{"formula": "Lu4IrCuZn2", "sg": "R-3m", "xc": "r²SCAN+SOC", "remark": "doubtful", "average DOS within approximately ±0.2 eV of the Fermi level [states/eV per atom]": 0.388}
{"formula": "spinel Ni2GeO4", "case": "ISPIN = 1", "xc": "GGA-PBEsol", "total energy minus that of the run with ferromagnetic starting moments [meV per Ni atom]": 562.0}
{"formula": "ZnSiO3", "sg": "C2/m", "xc": "rigid-ion Morse (force field)", "remark": "doubtful: it relaxed to a cell whose proportions differ from the given one's by over 8%", "volume [Å3/atom]": 11, "observed": "ZnSiO3 (C2/c): volume 11.05 Å³/atom (diffraction)"}
{"formula": "NiPt6Ga", "sg": "P4/mmm", "xc": "GGA-PBE", "average DOS within approximately ±0.4 eV of the Fermi level [states/eV per atom]": 1.102}
{"formula": "LaCo2GeSi", "sg": "I4mm", "case": "(110)-plane biaxial strain: -0.75%", "xc": "GGA-PBEsol", "average DOS within approximately ±0.2 eV of the Fermi level [states/eV per atom]": 0.774, "elastic strain energy [meV/atom]": 1.424, "average of the two in-plane principal stresses (tension taken as positive) [GPa]": -1.715}
{"formula": "LaYO3", "sg": "Cm", "xc": "LAK", "remark": "doubtful: it includes the strain energy of another functional's geometry", "ΔE_f [eV/atom]": -3.8}
{"formula": "ordered Sn0.125Si0.375Ge0.5", "sg": "Cm", "case": "(100)-plane biaxial strain: -1.5%", "xc": "GGA-PBEsol", "volume [Å3/atom]": 22}
{"formula": "Ta2NbGe6", "sg": "C222", "xc": "GGA-PBEsol", "a [Å]": 4.937, "length of lattice vector b [Å]": 8.551, "c-axis lattice parameter [Å]": 6.753, "volumetric mass density [g/cc]": 10.38, "avg. NN distance r_NN [Å]": 2.657, "d_min(Ta–first shell) [Å]": 2.670}
{"formula": "In3GaSe2S2", "sg": "R3m", "case": "(0001)-plane biaxial strain: -1%", "xc": "PBE+D3(BJ)", "reciprocal of the direction-averaged inverse hole effective mass [m_0]": 0.259}
{"formula": "fcc Fe", "xc": "EAM (force field)", "remark": "not the ground state", "bulk modulus [GPa]": 101, "observed": "bulk modulus 127 GPa (fcc, zero-pressure value from linear pressure fit, synchrotron X-ray diffraction)"}
{"formula": "rhombohedral GeTe", "xc": "GGA-PBEsol", "relative energy (rocksalt phase = 0) [meV/atom]": -8.70}
{"formula": "SrLaFe2O6", "sg": "P4/mmm", "case": "FM ordering", "xc": "LDA", "average DOS within approximately ±0.2 eV of the Fermi level [states/eV per atom]": 0.318, "spin polarization ratio near the Fermi energy [%]": -50.26, "maximum spin magnetic moment on a single atom [μ_B]": 2.493}